First-principles data

Task: estimate the r²SCAN result for the silver chromium sulfide AgCr5S8 (space group P2_1/m).
Answer: atomic volume 18 Å³ per atom

Task: estimate the r²SCAN result for Be2Sn2As3P (space group C2).
Answer: E_form -0.3 eV/atom

Q: What does HSE give for Cu6CrO8 (space group Fm-3m)?
A: The theoretical Eg^dir is 2.00 eV, the ρ is 5.08 g/cc and the energy above the lowest-energy combination of other phases is 106 meV atom⁻¹.

Task: estimate the r²SCAN result for CaLaMgTaO6 (space group Pc).
Answer: elastic shear modulus 84 GPa and Young's modulus 213 GPa

Q: What does r²SCAN give for the bismuth gold oxide Bi4Au3O12 (space group Im-3)?
A: The bulk modulus is 139 GPa.

Q: What does derived from r2SCAN and from the RPA on formation and cohesion (on r2SCAN's orbitals) give for the yttrium hafnium nitride Y3HfN4 (space group Cmmm)?
A: The absolute deviation of the functional's formation energy E_f from the RPA value is 0.07 eV/atom.

Q: What does r²SCAN give for the Ti8C3N2(0001) surface (space group R-3m)?
A: The γ_surf is 2.5 J/m2.

Task: estimate the r²SCAN result for the (010) surface of SrMg5Sn2 (space group Immm).
Answer: γ_surf 0.6 J/m2

Q: What does HSE give for alpha-quartz SiO2 (space group P3_221)?
A: The theoretical Eg^dir is 8.08 eV.
As measured, SiO2 (P42/mnm) has an optical gap of 8.75 eV (single crystal, 290 K, optical absorption threshold).

Q: What does r²SCAN give for a (11-20)-oriented surface of Pd-Au-Bi compound Pd3Au2Bi (space group P-3m1)?
A: The work function φ is 4.8 eV.

Task: estimate the r²SCAN result for a (111)-oriented surface of Th-Hg-Sn compound ThHg2Sn (space group P4/mmm).
Answer: γ_surf 0.8 J/m2

Q: What does r2SCAN+rVV10 give for the cesium selenide CsSe4 (space group Pbcm)?
A: The bulk modulus is 16 GPa.

Q: What does r²SCAN give for Mn4Co8GaSi3 (space group R-3m)?
A: The theoretical electronic band gap is 0.0 eV.

Q: What does r²SCAN give for the Ca-Pd-Cu compound Ca4PdCu3 (space group Pmm2)?
A: The E_form is -0.3 eV/atom.

Task: estimate the HSE result for Li4(OH)3Br (space group P2_1/m).
Answer: E_form -1.6 eV/atom

Q: What does r2SCAN+rVV10 give for SbI (space group C2/m)?
A: The theoretical electronic band gap is 1.2 eV.